Simulation summary

Crystal, Symmetry, System, measured, Functional, Remark, Result
C7H3IN4, P21, at 1.5 GPa, -, HSE06+D3(BJ), doubtful, electron effective mass m* 4.14 m₀
C10H8Br2F2N2Pd, P-1, at 0.5 GPa, -, rev-vdW-DF2, -, computed minimum direct band gap 2.308 eV
anatase-type O2Sn, -, -, "O2Sn (tetragonal, P42/mnm): formation enthalpy = -577.63 kJ/mol (298 K)", HSE06 hybrid DFT, -, formation energy from the elements -1.67 eV per atom
HfIrNiSi2, Cccm, -, -, DFT (PBEsol), -, formation energy from the elements -0.85 eV per atom
chalcopyrite AgGaS2, I-42d, "+1.6% biaxial strain in the (100) plane, other dimensions held", unstrained AgGaS2 (I-42d): band gap = 2.76 eV (298 K), GW (G0W0@HSE06), -, computed minimum direct band gap 2.500 eV
Cu4MgZr, F-43m, -, -, r2SCAN-L, -, electronic DOS in a window of about ±0.2 eV centered on the Fermi energy 0.447 states/eV per atom
BrClH4Hg2N2, Pmm2, (001) plane strained biaxially by -2.4%, -, HSE06+BSE, -, index of refraction at 589 nm (excitons included) 2.131
AsC2SnTa4, P-6m2, "+2.4% (0001) biaxial strain, out-of-plane dimension fixed", -, HSE12s, -, computed energy gap 0.00 eV
Na2Rb2SeTe, Imma, -, -, MACE-MPA-0 (machine-learned potential), -, K0 14 GPa
GeLi8O8Sn, Amm2, +1.5% shear deformation between [010] and [001], -, GW (G0W0@r2SCAN), -, computed energy gap 5.99 eV
Cd4Mg3S2Te6Zn, Cm, +1.5% shear deformation between [010] and [100], -, vdW-DF-C09, -, directionally averaged hole effective mass (harmonic mean) 0.301 m₀
As3NaZn4, R-3m, "ε_[11-20] = -0.8%, uniaxial", "unstrained As3NaZn4 (R-3m): volume = 20.61 Å³/atom (200 K, diffraction)", HSE06 hybrid DFT, -, average volume per atom 20.5 Å³/atom
BeCdSSe, R3m, -, -, PET-OMat-S (machine-learned potential), -, C44 16.27 GPa; Poisson's ratio from the Hill-averaged bulk and shear moduli 0.337; polycrystalline longitudinal elastic wave velocity vl 4.407 km s⁻¹; transverse acoustic velocity vT in polycrystalline form 2.187 km s⁻¹; Debye temperature ΘD from the average sound velocity 262.5 K
Ca3PBrCl2, P4/mmm, -, -, revTPSS, -, formation energy from the elements -2.02 eV per atom
Ba2BiN6Sc, P4/mmm, "ε_[110] = +2.4%, uniaxial", -, DFT (PBEsol), -, electronic DOS in a window of about ±0.2 eV centered on the Fermi energy 1.044 states/eV per atom; E(ε) − E(0) 1.528 meV per atom; stress along the uniaxial loading direction (positive for tension) 1.432 GPa
F6InTi, R-3, -, -, DFT (PBEsol), -, frequency of the lowest Γ-point optical mode (negative values denote imaginary frequencies) 96.81 cm⁻¹
C18H16N2O4, P-1, -, -, r2SCAN meta-GGA, doubtful, directionally averaged hole effective mass (harmonic mean) 4.706 m₀
Co2Hf2InIr2Sn, P-4m2, using the Hf2Ir2Co2ZnIn cell parameters, -, PBEsol+DMFT, -, long-time d-shell moment in the paramagnet (maximum over sites) 0.984 μ_B; largest instantaneous d-electron local moment 1.573 μ_B; m*/m_band 3.096
ScP, P-6m2, -, -, TPSS, doubtful: it includes the strain energy of another functional's geometry, relative energy E_rel vs. the NiAs-type polymorph 220.4 meV per atom
Hf6CoSe2, P-62m, -, -, rVV10, -, K0 128 GPa
Pb4Se2SnTe3, R3m, -, -, PET-OMAD-S (machine-learned potential), -, average volume per atom 30.9 Å³/atom
Zn3HgSe4, Cm, -, -, Stillinger-Weber (force field), -, average volume per atom 24.0 Å³/atom
CuO3Sn2, P4mm, -, -, rev-vdW-DF2, -, formation energy from the elements -1.13 eV per atom
AlAs3Ga3P, P3m1, -, -, HSE12s, -, computed minimum direct band gap 1.718 eV
BaBiN3, Pm-3m, -, -, MACE-MPA-0 (machine-learned potential), -, polycrystalline longitudinal elastic wave velocity vl 4.249 km s⁻¹; transverse acoustic velocity vT in polycrystalline form 2.418 km s⁻¹; Debye temperature ΘD from the average sound velocity 304.9 K
NiGeO2, P1, at 2 GPa, -, HSE06 hybrid DFT, -, computed energy gap 0.92 eV
Cu2Se3Si, Cc, -, -, r2SCAN meta-GGA, -, G_Hill 31.84 GPa; VRH-averaged elastic modulus E 83.22 GPa; Poisson's ratio from the Hill-averaged bulk and shear moduli 0.307; polycrystalline longitudinal elastic wave velocity vl 4.668 km s⁻¹; transverse acoustic velocity vT in polycrystalline form 2.464 km s⁻¹
SrSbAsO6, P-31m, -, -, AM05, doubtful, directionally averaged hole effective mass (harmonic mean) 4.351 m₀
zinc-blende BeTe, -, (111) plane strained biaxially by -0.8%, -, DFT (PBEsol), -, electron effective mass m* 0.34 m₀
LuGa2Al2, I4/mmm, -1% biaxial strain in the (001) plane, -, AM05, doubtful, electronic DOS in a window of about ±0.2 eV centered on the Fermi energy 0.366 states/eV per atom
CuIn2Ni2, P-3m1, (0001) plane strained biaxially by +3%, -, SCAN, -, computed energy gap 0.00 eV
In7Te, Fm-3m, "ε_[111] = +1.6%, uniaxial", -, DFT-LDA, "doubtful: the k-mesh, or the interpolation on it, may be too coarse", electronic DOS in a window of about ±0.2 eV centered on the Fermi energy 0.384 states/eV per atom